First-principles data

Ta3Si in I-4 by DFT (r2SCAN) → formation energy -0.46 eV per atom; vs experiment: Ta3Si (P42/n): formation enthalpy = -36.9 kcal/mol (298 K)
C15 LuRh2 in Fd-3m, (111) surface by RPBE → adsorption energy of N by RPBE -0.54 eV, adsorption energy of O by RPBE -1.68 eV, adsorption energy of N less that of O by RPBE 1.14 eV
IrW in P4/mmm, No. 123 by DFT (r2SCAN) → formation energy -0.29 eV per atom
O6TeW in R-3, No. 148 by hybrid DFT (HSE06) → theoretical least direct gap 3.89 eV
Mo6NbSe8 in P1, No. 1 by DFT (PBEsol) → formation energy -0.54 eV per atom
AlAsS in Pbam, No. 55 by r²SCAN+rVV10 → density 3.26 g/cm³, energy above competing phases 66 meV/atom, cohesive energy 4.06 eV/atom
Nb2Re in P-3m1, No. 164 by DFT (r2SCAN) → magnetic moment 0.00 μB per atom
HfO3Tl2 in Cmcm, No. 63 by DFT (r2SCAN) → formation energy -2.09 eV per atom
tetragonal Fe8O23Sr8 by DFT (r2SCAN) → density 5.54 g/cm³, energy above competing phases 2 meV/atom, cohesive energy 5.31 eV/atom, states at Fermi level 0.08 per eV per atom
CaHg2O2 in C2/m, No. 12 by DFT (r2SCAN) → theoretical band gap 1.77 eV
Ge8Se24Si3Zr in P1, No. 1 by hybrid DFT (HSE06) → theoretical band gap 2.05 eV
tetracobalt nitride (Co4N) in Pm-3m, No. 221 by DFT (r2SCAN) → largest atomic moment 2.15 μB, magnetisation 1.58 T, size of the spin polarisation at Fermi level 78 %, lead of parallel spins over the best other order 120 meV per magnetic atom; vs experiment: Co4N (Pm-3m): ordered moment = 1.43 μB (film, for Co, 300 K, XMCD)
AgBO5U in Pbcm, No. 57 by DFT (r2SCAN) → magnetic moment 0.00 μB per atom
TiTe3 in P21/m, (10-3) surface by r²SCAN+D4 (remark: perhaps lowered by a distortion) → surface energy 0.22 J/m²
CdZn3Te4 in I-42m by r²SCAN+rVV10 → density 5.74 g/cm³, energy above competing phases 6 meV/atom, cohesive energy 2.57 eV/atom
FeSbSe in P21/c, (010) surface, no spin by r²SCAN+rVV10 → ionization energy 4.85 eV